{"formula": "TaO₂(ClO₂)", "sg": "No. 9", "xc": "r2SCAN, of the electrons alone, at long wavelengths", "birefringence": 0.100, "refractive index": 2.076}
{"formula": "SrF2", "sg": "Pnma", "experiment": "refractive index = 1.482 (at 589 nm, 9-coordinate polymorph)", "xc": "HSE06, of the electrons alone, at long wavelengths", "birefringence": 0.001, "refractive index": 1.492}
{"formula": "LiCoO2", "sg": "R3m", "xc": "r2SCAN+U, of the electrons alone, at long wavelengths", "birefringence": 0.528, "refractive index": 2.281}
{"formula": "CuBO₂", "sg": "No. 9", "xc": "HSE06, of the electrons alone, at long wavelengths", "birefringence": 0.135, "refractive index": 1.735}
{"formula": "CsNa2P", "sg": "Fm-3m", "xc": "r2SCAN, of the electrons alone, at long wavelengths", "birefringence": 0.000, "refractive index": 2.577}
{"formula": "CaPb2P2", "sg": "P63/mmc", "xc": "r2SCAN, of the electrons alone, at long wavelengths", "birefringence": 0.435, "refractive index": 3.180}
{"formula": "LiSbTe2", "sg": "R-3m", "xc": "HSE06+D3, of the electrons alone, at long wavelengths", "birefringence": 0.877, "refractive index": 4.320}
{"formula": "Zn2Te3O8", "sg": "C2/c", "xc": "HSE06, of the electrons alone, at long wavelengths", "birefringence": 0.235, "refractive index": 1.925}
{"formula": "1T'''-MoS2", "sg": "P31m", "experiment": "MoS2 (hexagonal, P63/mmc): refractive index = 4.7 (at 589 nm, single value for anisotropic crystal); MoS2 (layered, uniaxial, P63/mmc): size of the birefringence = 1.34 (at 1550 nm, optically negative, spectroscopic ellipsometry)", "xc": "r2SCAN, of the electrons alone, at long wavelengths", "birefringence": 1.310, "refractive index": 4.069}
{"formula": "CsPt₂Se₃", "sg": "No. 166", "xc": "r2SCAN, of the electrons alone, at long wavelengths", "birefringence": 1.142, "refractive index": 2.900}
{"formula": "KSbTe₂", "sg": "No. 43", "xc": "r2SCAN, of the electrons alone, at long wavelengths", "birefringence": 0.670, "refractive index": 3.034}
{"formula": "NaAuS", "sg": "Cmcm", "xc": "r2SCAN, of the electrons alone, at long wavelengths", "birefringence": 0.589, "refractive index": 2.281}